Calculated properties

Calculations on C6H6S6 (space group P2_1/c) with HSE06+D3 yield a cell length a of 8.100 Å, a b of 6.181 Å, a c-axis length of 10.33 Å, a crystal density of 1.778 g/cm³, an average nearest-neighbour interatomic distance of 1.311 Å and a lattice parameter β (conventional cell) of 102.3 degrees. In experiments on C6H6S6 (P21/c), a = 8.111, b = 6.146, c = 10.242 Å (293 K, X-ray diffraction, on the paper's own axes).